Computed values

compound & symmetry & method & remark & enthalpy of formation [eV per atom] & experimental value \\
\hline
AuTbY2Zn2 & P-3m1 & PBEsol & - & -0.51 & - \\
Se6TeZr2 & C2/m & PBEsol & - & -0.89 & - \\
Br3Hg3N & Pm & PBEsol & - & -0.11 & - \\
Ag3ScY & Cmcm & HSE06 & - & -0.29 & - \\
NTiZr2 & Immm & PET-MAD-S 1.6 (machine-learned potential) & - & -1.01 & - \\
Ti4ZnInN2 & P-6m2 & SevenNet-0 (machine-learned potential) & - & -1.14 & - \\
C15 Cr2Nb & Fd-3m & r2SCAN & - & 0.15 & formation enthalpy -8.701 kJ/mol (drop solution calorimetry) \\
ordered Mg0.2Cd0.8Te & I-4m2 & SCAN & doubtful: it includes the strain energy of another functional's geometry & -0.58 & - \\
magnesium metastannate (MgSnO3) & R32 & PBEsol & - & -2.19 & - \\
BeMg2O3 & Imm2 & PBEsol & - & -2.60 & - \\
H6MgSr2 & P-3m1 & OFR2 & - & -0.52 & - \\
Cs2RbInI4 & P2/m & r2SCAN+rVV10 & - & -1.62 & - \\
Mg4Sb2O & I4/mmm & r2SCAN & - & -1.11 & - \\
Hf2MoN2V & Pm & LDA & doubtful: it includes the strain energy of another functional's geometry & -1.20 & - \\
As4BIn4P & Imm2 & HSE06 & - & -0.08 & - \\
Bi3La4SbY4 & I4mm & HSE06 & - & -0.93 & - \\